{"formula": "BaO6PbTa2", "sg": "P4/mmm", "xc": "PBEsol", "atomic volume [Å^3/atom]": 13.4}
{"formula": "CoFeNiV", "sg": "Pmmm", "xc": "LDA", "atomic volume [Å^3/atom]": 10.4}
{"formula": "Ba2NiO6Pt", "sg": "Fm-3m", "xc": "PBEsol", "remark": "doubtful", "atomic volume [Å^3/atom]": 12.5}
{"formula": "Ag2MgSe4Sn", "sg": "I-42m", "xc": "PET-OMat-S (machine-learned potential)", "atomic volume [Å^3/atom]": 28.2}
{"formula": "C6Cl2N2S4", "sg": "P21/c", "case": "at 4 GPa", "xc": "r²SCAN+D3(BJ)-ATM", "atomic volume [Å^3/atom]": 14.2, "lab value": "C6Cl2N2S4 (P21/c) at ambient pressure: volume = 16.90 Å³/atom (293 K, diffraction)"}
{"formula": "W2NiAl3", "sg": "R-3m", "xc": "r2SCAN", "atomic volume [Å^3/atom]": 13.6}
{"formula": "Al2BaNbO6", "sg": "I-42m", "xc": "MACE-MPA-0 (machine-learned potential)", "atomic volume [Å^3/atom]": 11.1}
{"formula": "PtRh4", "sg": "I4/m", "xc": "PBEsol", "atomic volume [Å^3/atom]": 13.8}
{"formula": "Ti3Ru3C4", "sg": "P3m1", "xc": "MACE-MPA-0 (machine-learned potential)", "remark": "doubtful: it relaxed to a cell whose proportions differ from the given one's by over 8%", "atomic volume [Å^3/atom]": 12.3}
{"formula": "ordered SnS0.2Se0.8", "sg": "C2/m", "case": "pressurized to 6 GPa", "xc": "WC", "atomic volume [Å^3/atom]": 23.6}
{"formula": "AuAg2", "sg": "Immm", "xc": "r2SCAN", "atomic volume [Å^3/atom]": 17.4}
{"formula": "CuIn4SSb4", "sg": "R3m", "xc": "r2SCAN", "atomic volume [Å^3/atom]": 31.5}
{"formula": "Pd4AuCuSn4", "sg": "Pm", "xc": "r2SCAN", "atomic volume [Å^3/atom]": 18.9}
{"formula": "SrO", "sg": "P63/mmc", "xc": "PBEsol", "atomic volume [Å^3/atom]": 20.0, "lab value": "SrO (Fm-3m): volume = 17.19 Å³/atom (298 K, diffraction)"}
{"formula": "BaZrS3", "sg": "I4/mcm", "xc": "PET-MAD-S 1.6 (machine-learned potential)", "atomic volume [Å^3/atom]": 25.1}
{"formula": "Y2Pt6Al", "sg": "C2/m", "xc": "SG4", "atomic volume [Å^3/atom]": 17.6}
{"formula": "Co3Fe3Pd2", "sg": "P3m1", "xc": "LDA", "remark": "doubtful", "atomic volume [Å^3/atom]": 11.2}
{"formula": "Cl6LuNa3", "sg": "R3", "xc": "HSE06", "atomic volume [Å^3/atom]": 26.2}
{"formula": "rock salt columbium carbide", "sg": "Fm-3m", "xc": "PBEsol", "atomic volume [Å^3/atom]": 11.0, "lab value": "volume = 11.16 Å³/atom (diffraction)"}
{"formula": "H7SrTa", "sg": "P21/m", "case": "pressurized to 9 GPa", "xc": "PET-OMat-S (machine-learned potential)", "atomic volume [Å^3/atom]": 8.5}
{"formula": "HfNbS3Te", "sg": "P3m1", "case": "+0.75% uniaxial strain along [1-100]", "xc": "r²SCAN+rVV10", "atomic volume [Å^3/atom]": 22.7}
{"formula": "MoN4Na2Si", "sg": "I-4", "case": "biaxially strained by +3% in the (001) plane", "xc": "PET-OMAD-S+D3(BJ) (machine-learned potential)", "atomic volume [Å^3/atom]": 13.4}
{"formula": "CoLiPbZr", "sg": "P4222", "xc": "PBEsol", "atomic volume [Å^3/atom]": 16.3}
{"formula": "Cr5Ir", "sg": "P4/mmm", "case": "pressurized to 2 GPa", "xc": "PBEsol", "atomic volume [Å^3/atom]": 11.6}